Simulation summary

When Os2FeZrB2 (Cmmm) (moments aligned in the same direction) is calculated with LDA, the total magnetic moment per atom is 0.21 Bohr magnetons per atom.
When rhenium hexachloride (P-31m) (biaxially strained by +2% in the (0001) plane) is calculated with r2SCAN+rVV10, the total magnetic moment per atom is 0.14 Bohr magnetons per atom.
We ran PBEsol on YRuF6 (R-3m) (at the lattice parameters of RuAuF6) and found that its total magnetic moment per atom is 0.12 Bohr magnetons per atom.
When Bi3CoRh4La2 (P-4m2) is calculated with HISS, the total magnetic moment per atom is 0.31 Bohr magnetons per atom.
When Mn3Cu3Se8 (R-3m) (spins parallel) is calculated with LDA, the total magnetic moment per atom is 0.48 Bohr magnetons per atom.
When nickel tungstate (P2/c) (biaxially strained by -2% in the (010) plane) is calculated with HSE06, the total magnetic moment per atom is 0.33 Bohr magnetons per atom.
When RhCoMnHf (F-43m) is calculated with LAK, the total magnetic moment per atom is 1.25 Bohr magnetons per atom.
When Pt5Fe (P4/mmm) (moments aligned in the same direction) is calculated with TM, the total magnetic moment per atom is 0.58 Bohr magnetons per atom.
We ran PBEsol on CrCs2ClBr5 (I4mm) (alternating spin-up and spin-down (110) planes) and found that its total magnetic moment per atom is 0.00 Bohr magnetons per atom.
When Sn4PtIr3Mn4 (P-43m) (noncollinear tetrahedral spin configuration) is calculated with BLYP, the total magnetic moment per atom is 0.00 Bohr magnetons per atom.
When HoGa2 (Fd-3m) (on the lattice of HoAl2) is calculated with WC, the total magnetic moment per atom is 1.18 Bohr magnetons per atom.
When MnCa2O3 (Immm) (uniaxially strained by +1.2% along [010]) is calculated with HSE06, the total magnetic moment per atom is 0.00 Bohr magnetons per atom.
We ran PBE+U on Eu3Fe2C6 (P63/m) and found that its total magnetic moment per atom is 1.70 Bohr magnetons per atom.
We ran r2SCAN on OsCdCl6 (R-3) and found that its total magnetic moment per atom is 0.25 Bohr magnetons per atom.
We ran LDA on NiCo5Fe2 (I4/mmm) (uniaxially strained by -3% along [001]) and found that its total magnetic moment per atom is 1.52 Bohr magnetons per atom.
We ran r2SCAN on NiMn7N2 (P4/mmm) and found that its total magnetic moment per atom is 2.16 Bohr magnetons per atom.
When MnB (Cmcm) (-1.6% biaxial strain in the (010) plane) is calculated with LDA (remark: doubtful: the pseudopotential, basis or grid may have caused an error), the total magnetic moment per atom is 0.85 Bohr magnetons per atom. Measurements on unstrained MnB (Cmcm) find a saturation moment per atom of 0.77 μB (10 K, vibrating-sample magnetometry).
When PtPd3Ni4 (I4/mmm) is calculated with PBEsol (remark: doubtful: the k-mesh, or the interpolation on it, may be too coarse), the total magnetic moment per atom is 0.53 Bohr magnetons per atom.
When Bi2CoSr3O9 (P-3m1) is calculated with HSE06, the total magnetic moment per atom is 0.20 Bohr magnetons per atom.
When D019 Fe3Ge (P6_3/mmc) (biaxially strained by -2.4% in the (0001) plane) is calculated with PBEsol, the total magnetic moment per atom is 1.50 Bohr magnetons per atom. As measured, unstrained Fe3Ge (ε (hexagonal), P63/mmc) has a saturation moment per atom of 1.65 μB.
We ran WC on In5MnLa (P4/mmm) (biaxially strained by -1% in the (100) plane) and found that its total magnetic moment per atom is 0.39 Bohr magnetons per atom.
We ran r2SCAN+rVV10 on copper metasilicate (Pmma) (biaxially strained by -2.4% in the (001) plane) (remark: not the ground state) and found that its total magnetic moment per atom is 0.20 Bohr magnetons per atom.
We ran LDA on UAsTe (P4/nmm) and found that its total magnetic moment per atom is 0.71 Bohr magnetons per atom. As measured, UAsTe (I4/mmm) has a saturation moment per atom of 0.43 μB (magnetization).
When AgNi3Fe (Cmcm) is calculated with MGGAC, the total magnetic moment per atom is 1.01 Bohr magnetons per atom.
When BiIn2Au3Co2 (Pmm2) (8 GPa) is calculated with r2SCAN, the total magnetic moment per atom is 0.37 Bohr magnetons per atom.
When RhCo (Pnma) is calculated with PBEsol, the total magnetic moment per atom is 0.99 Bohr magnetons per atom.
When Al2Mn (P4/mmm) is calculated with LDA, the total magnetic moment per atom is 0.38 Bohr magnetons per atom.
When Ba2DySbO6 (Fm-3m) is calculated with PBEsol, the total magnetic moment per atom is 0.50 Bohr magnetons per atom.
When VMgSe2 (C2/m) is calculated with HSE06, the total magnetic moment per atom is 0.00 Bohr magnetons per atom.
We ran PBEsol on Cu3Ni3Co (I4mm) (remark: doubtful) and found that its total magnetic moment per atom is 0.44 Bohr magnetons per atom.
We ran PBEsol+SOC on InFe2Ti (P4/mmm) and found that its total magnetic moment per atom is 0.26 Bohr magnetons per atom.
We ran LDA on cesium cobalt trichloride (P6_3/mmc) (biaxially strained by +2.25% in the (0001) plane) and found that its total magnetic moment per atom is 0.60 Bohr magnetons per atom.